Computed values

In experiments on unstrained FeCl2 (R-3m), the saturation moment per atom is 1.467 μB (single crystal, in a saturating field, 4.2 K, saturation magnetisation above the metamagnetic transition). According to DFT (LDA), 1T-FeCl2 in P-3m1 (-2% biaxial strain in the (0001) plane) has a magnetic moment of 1.3 μB per atom. Measurements on InSb (F-43m) find a Poisson's ratio of 0.298 (isotropic average of measured elastic constants), a Knoop hardness of 2.2 GPa, a longitudinal speed of sound of 3.4 km/s and a transverse speed of sound of 1.91 km/s (293 K). Measurements on InSb (zincblende, F-43m) find a Debye temperature of 200 K (0 K). According to PET-OMAD-S (machine-learned potential), wurtzite InSb has an elastic constant C44 of 17.17 GPa, a Poisson's ratio (Hill average) of 0.314, a Vickers hardness (empirical estimate) of 2.899 GPa, a longitudinal speed of sound in a polycrystal of 3.533 km/s, a transverse speed of sound in a polycrystal of 1.839 km/s and an elastic Debye temperature of 188.0 K. According to DFT-PBE, gallium antimonide (GaSb) (-0.8% uniaxial strain along [001]) has a lowest optical phonon at the zone centre (negative if imaginary) of 215.2 cm⁻¹. At the DFT-r2SCAN level, orthorhombic cesium iron thallium fluoride (CsFeTlF6) in Imma shows a largest spin moment on one atom of 3.880 μB. According to rSCAN, orthorhombic hafnium titanium nitride (HfTiN) in Pmn2_1 has a density of states within about 0.2 eV of the Fermi level of 0.432 states/eV per atom. According to MACE-MPA-0 (machine-learned potential), Sr2HfTiO6 in Amm2 (+3% biaxial strain in the (100) plane) has a volume of 14 Å³ per atom. According to DFT-PBE, trigonal hafnium tantalum oxide (HfTa2O6) in P-3m1 (on the lattice of HfZr2O6) has a density of states within about 0.2 eV of the Fermi level of 0.417 states/eV per atom. At the Tersoff (force field) level, trigonal GeSi2 in P-3m1 (+2.4% uniaxial strain along [1-100], other dimensions held) shows a lowest optical phonon at the zone centre (negative if imaginary) of 109.8 cm⁻¹. According to DFT-PBEsol, Li4MgGeO4 in C2/m has a volume of 9 Å³ per atom. At the DFT-r2SCAN level, rhombohedral lead bismuth titanium oxide (PbBi2TiO6) in R3 (+2% biaxial strain in the (0001) plane) shows a volume of 15 Å³ per atom. According to DFT (LDA), tetragonal strontium tantalum tin oxide (Sr2TaSnO6) in P4/mmm has a density of 7.157 g/cm³, a mean distance to the nearest neighbour of 2.169 Å, a lattice constant a of 5.737 Å, a lattice constant c of 4.024 Å and a mean distance from the Ta site to its 6 nearest neighbours of 1.996 Å. At the DFT-PBE level, orthorhombic zinc titanium hydride (ZnTiH6) in Imma shows a formation energy of 0.2 eV per atom. According to DFT-PBE, orthorhombic NdCr2SiC in Cmcm has a formation energy of -0.3 eV per atom. According to rSCAN, orthorhombic titanium silicide (TiSi) in Cmmm (+2% uniaxial strain along [100]) has a density of states within about 0.2 eV of the Fermi level of 0.506 states/eV per atom. At the DFT-PBE level, SnSiO4 in P2 (+2% biaxial strain in the (001) plane) shows a lattice constant a of 5.970 Å, a lattice constant b of 5.247 Å, a lattice constant c of 9.391 Å, a density of 3.570 g/cm³, a mean distance to the nearest neighbour of 1.725 Å and a shortest distance from Si to its first shell of neighbours of 1.625 Å. In the lab, Ge2Sb2Te5 (layered tetradymite-like, P-3m1) shows a formation enthalpy of -96.16 kJ/mol (298 K, silver-saturated, extrapolated from 455-505 K, EMF of galvanic cells). At the AM05 level, rhombohedral Ge2Sb2Te5 in R3m (remark: doubtful: it includes the strain energy of another functional's geometry) shows a formation energy of -0.1 eV per atom. In the lab, SbF3 (Ama2) shows an optical gap of 4.3 eV (UV-vis-NIR absorption edge). According to AM05, orthorhombic SbF3 in Pnma has a calculated band gap of 4.9 eV. At the DFT-PBE level, CaMn2Ga3 in Cmcm shows a volume of 18 Å³ per atom. As measured, unstrained ZnCO3 (R-3c) has a highest zone-centre phonon of 1408 cm⁻¹ (powder, Raman). At the DFT-PBEsol level, smithsonite (ZnCO3) in R-3c (+1.5% biaxial strain in the (0001) plane) (remark: without LO-TO splitting) shows a highest zone-center phonon of 1390 cm⁻¹. At the WC level, tetragonal strontium titanium niobium oxide (Sr2TiNbO6) in P4/mmm (+3% biaxial strain in the (001) plane) shows a density of states within about 0.2 eV of the Fermi level of 0.227 states/eV per atom. At the DFT-PBE level, orthorhombic ordered In0.2Ga0.8As in Imm2 shows a lattice constant a of 4.126 Å, a lattice constant b of 20.65 Å, a lattice constant c of 5.835 Å, a density of 5.133 g/cm³, a mean distance to the nearest neighbour of 2.505 Å and a shortest distance from In to its first shell of neighbours of 2.631 Å. At the DFT (LDA) level, a two-dimensional (2D) nanosheet of MoSeTe (+2.4% biaxial strain in its plane) shows an ionization energy of 5.4 eV. According to DFT-PBEsol, a two-dimensional (2D) nanosheet of GeSb2SeTe3 (+3.6% uniaxial strain in its plane, at right angles to a shortest lattice vector) has a mean distance to the nearest neighbour of 2.895 Å, a height between the outermost atoms of 10.71 Å, a shortest distance from Se to its first shell of neighbours of 2.628 Å, a longest distance from Se to its first shell of neighbours of 2.731 Å and a transverse strain in the plane of -0.920 %. According to GFN1-xTB (tight binding), trigonal ordered Si0.5Ge0.5 in P-3m1 (-4.5% uniaxial strain along [0001]) has a lowest optical phonon at the zone centre (negative if imaginary) of 42.70 cm⁻¹. At the PET-MAD-S 1.6 (machine-learned potential) level, monoclinic Hf3Zr3CN5 in Cm (+3% uniaxial strain along [100]) shows an energy relative to the unstrained cell of 12.89 meV/atom and a uniaxial stress, positive in tension of 11.42 GPa. According to PBE+U, orthorhombic nickel thallium fluoride (Ni5TlF12) in Cmmm has a lattice constant a of 6.808 Å, a lattice constant b of 6.892 Å and a lattice constant c of 9.707 Å. According to DFT-PBEsol, orthorhombic ordered Zr0.5Ti0.5Ge in Pmma (+3% shear strain between [010] and [001]) has a density of states within about 0.2 eV of the Fermi level of 0.493 states/eV per atom, an energy relative to the unstrained cell of 1.729 meV/atom and a shear stress of 0.982 GPa. According to PET-MAD-S 1.6+D3(BJ) (machine-learned potential), trigonal ordered WS1.25Se0.75 in P3m1 has a volume of 19 Å³ per atom. According to DFT-PBE, tetragonal barium titanium tin oxide (Ba3Ti2SnO9) in P4/mmm (+0.8% biaxial strain in the (100) plane) has a volume of 14 Å³ per atom. At the DFT-PBE level, cubic ordered Zn0.25Hg0.75Se in P-43m shows a shear modulus (Hill average) of 15.99 GPa, a Young's modulus (Hill average) of 42.95 GPa, an elastic constant C11 of 57.56 GPa, an elastic constant C12 of 39.66 GPa, an elastic constant C44 of 23.57 GPa and a Poisson's ratio (Hill average) of 0.343. At the bond-order (force field) level, orthorhombic Cd3Se2Te in Cmc2_1 (-1% biaxial strain in the (010) plane) shows an energy relative to the unstrained cell of 1.467 meV/atom and a mean in-plane stress, positive in tension of -0.760 GPa. As measured, unstrained LiGaO2 (Pna21) has a band gap of 5.2 eV. According to HSE06@PBE, LiGaO2 in Pna21 (-0.5% uniaxial strain along [010]) has a calculated band gap of 5.0 eV.